Calculated properties

[HSE06] SrPb₃O₄ in I4mm (remark: without LO-TO splitting): ω_max(Γ) = 502 1/cm
[DSH] rocksaline MgMoN₂, -3% biaxial strain in the (10-10) plane: theoretical minimum direct energy gap = 2.161 eV
[SevenNet-0+D3(BJ) (machine-learned potential)] In₄SeS₃ in Pm: V/N = 27 Å^3/atom
[HSE06] Ti₄PtZn in Cmmm: theoretical energy band gap = 0.0 eV
[r2SCAN+D4] RbAcSe₂ in P6₃/mmc: static dielectric constant ε0 = 10
[HSE06] Ca₃GeO in Imma, on the lattice of Ca3SiO: theoretical energy band gap = 0.6 eV [experiment: Ca3GeO (Imma): optical gap 0.8 eV (from a Tauc plot for a direct gap, at room temperature, by diffuse reflectance, on a pressed powder)]
[SevenNet-0 (machine-learned potential)] Hf4ZnGaC2 in P-6m2: elastic stiffness coefficient c44 = 45.76 GPa, ν (Hill average) = 0.320, longitudinal sound velocity vl (polycrystalline) = 4.115 km/s, shear sound speed (polycrystalline) = 2.118 km/s, Debye temperature from elastic wave velocities = 276.4 K
[r²SCAN] scheelite-type SrMoO4 in I41/a, +0.75% biaxial strain in the (001) plane: unit-cell edge length a = 5.452 Å, lattice parameter c = 11.91 Å, calculated density = 4.646 g/cm³, mean distance to the closest neighbouring atom = 1.909 Å, shortest Sr–X distance (X in the first shell) = 2.580 Å, longest center-to-vertex distance in the Sr coordination polyhedron = 2.637 Å [experiment: unstrained SrMoO4 (I41/a): density 4.662 g/cm³ (298 K); unstrained SrMoO4 (tetragonal, I41/a): a = 5.394, c = 12.02 Å]
[HISS] Sr₂Ag₂PAs in Amm2: theoretical energy band gap = 0.9 eV
[r2SCAN+SOC] PtIn₂ in Fm3̄m, +2.25% uniaxial strain along [110], other dimensions held: average DOS within approximately ±0.2 eV of the Fermi level = 0.377 states/eV per atom, mean Fermi speed = 11.15 10⁵ m/s, E(ε) − E(0) = 5.067 meV per atom, uniaxial stress (+ tensile, − compressive) = 3.272 GPa
[HSE06] TiIr₇ in Fm3̄m, -1% biaxial strain in the (001) plane: min. optical phonon freq. at Γ (imag. as negative) = 107.2 1/cm
[vdW-DF-cx] Al₂Se₂Te in I4₁md, at 8 GPa: theoretical minimum direct energy gap = 1.777 eV
[r²SCAN] ScNiCu in Cmcm: V/N = 15 Å^3/atom
[PBEsol] CdPb3S3Se in R3m: ΔHf = -0.5 eV atom⁻¹
[LDA] ZrTiPt₂Si₂ in P4̄m2, -4.5% biaxial strain in the (001) plane: theoretical energy band gap = 0.8 eV
[PET-OMat-S (machine-learned potential)] GaAlSb₂ in Pmm2 (remark: without LO-TO splitting): ω_max(Γ) = 317 1/cm
[HSE06] Ta₄MnCo in I422: theoretical energy band gap = 0.0 eV
[PBEsol] SnSiO4 in P2/c: bulk modulus B0 = 237 GPa
[B3PW91] SnSi₇ in Amm2, +1.5% uniaxial strain along [001]: theoretical minimum direct energy gap = 1.468 eV
[PBEsol] MgZnPbSnSe₄ in P2/m: bulk modulus B0 = 62 GPa
[HSE06] Sc₂SbAsSe₆ in Pm (remark: doubtful: it includes the strain energy of another functional's geometry): excess enthalpy over a mechanical mixture of P21/m ScAsSe₃ and P21/m ScSbSe₃ = 5.998 meV per atom
[HSE06+D3] rhombohedral ZnIn₂S₄, +0.5% biaxial strain in the (0001) plane: theoretical energy band gap = 1.2 eV [experiment: unstrained ZnIn2S4 (R3m): band gap 2.86 eV (300 K, direct, allowed, optical)]
[r²SCAN] CrTiSi₃C₅ in P3m1: calculated density = 3.653 g/cm³, mean distance to the closest neighbouring atom = 1.909 Å, unit-cell edge length a = 3.139 Å, lattice parameter c = 13.01 Å, mean Cr-site bond distance (CN = 4) = 1.948 Å
[GLLB-SC] ZnO in P3m1, -2.4% biaxial strain in the (0001) plane: theoretical energy band gap = 2.2 eV [experiment: unstrained ZnO (hexagonal): band gap 3.2 eV (300 K, direct)]
[PBEsol+D3(BJ)] MgCd3Pb2O8 in R-3m, on the lattice of MgCd3Sn2O8: theoretical energy band gap = 0.0 eV
[r²SCAN] Sr₂CaInN₃ in P4/mmm: calculated density = 4.592 g/cm³, mean distance to the closest neighbouring atom = 2.275 Å, unit-cell edge length a = 3.733 Å, lattice parameter c = 9.657 Å, mean In-site bond distance (CN = 2) = 1.995 Å
[PET-OMat-S (machine-learned potential)] CVMo in P2/m: V/N = 12 Å^3/atom
[r²SCAN] CaSr₂As₂ in P3̄m1: effective mass of electrons = 0.44 mₑ
[AM05] NbNiSi in P63mc (remark: doubtful: it includes the strain energy of another functional's geometry): ΔHf = -0.7 eV atom⁻¹
[MACE-MPA-0 (machine-learned potential)] SrAuSn in P63/mmc: elastic stiffness coefficient c44 = 24.21 GPa, ν (Hill average) = 0.268, longitudinal sound velocity vl (polycrystalline) = 2.917 km/s, shear sound speed (polycrystalline) = 1.641 km/s, Debye temperature from elastic wave velocities = 178.2 K
[r²SCAN] In₂TeS₅ in P1: static dielectric constant ε0 = 16
[HSE06] CaO2 in Pa-3: ΔHf = -1.9 eV atom⁻¹ [experiment: CaO2 (I4/mmm): formation enthalpy -659.4 kJ/mol, or -2.278 eV/atom (298 K)]